Calculated properties

Na3Ca2Ti3O8 (R-3m)
functional: r2SCAN meta-GGA
volume: 11.6 Å³ per atom

hexagonal ordered Cs0.75Rb0.25Te (No. 187)
functional: r2SCAN+rVV10
volume: 49.9 Å³ per atom

rhombohedral Sn9Au6Mg5 (No. 160)
functional: r2SCAN meta-GGA
volume: 24.1 Å³ per atom

tetragonal GaZnMn3 (No. 107)
functional: r2SCAN meta-GGA
volume: 14.2 Å³ per atom

rhombohedral Fe2NiMgO6 (No. 148)
functional: r2SCAN+rVV10
volume: 9.6 Å³ per atom

trigonal LaLi6Ge2 (No. 164)
functional: r2SCAN+rVV10
volume: 19.7 Å³ per atom

cubic OsWV2 (No. 225)
functional: r2SCAN meta-GGA
volume: 13.9 Å³ per atom

NiS2 (P21/c)
functional: GGA-PBE
volume: 19.9 Å³ per atom
measured: NiS2 (Pa-3): volume 15.24 Å³/atom (135 K, diffraction)

Mn4Ni5Sb4 (P-43m)
functional: r2SCAN meta-GGA
volume: 16.1 Å³ per atom

triclinic Zn3AgTlTe5 (No. 1)
functional: r2SCAN+rVV10
volume: 30.5 Å³ per atom

KScTe2 (R-3m)
functional: r2SCAN+rVV10
volume: 31.9 Å³ per atom

hexagonal BiCdAu2 (No. 187)
functional: r2SCAN meta-GGA
volume: 23.6 Å³ per atom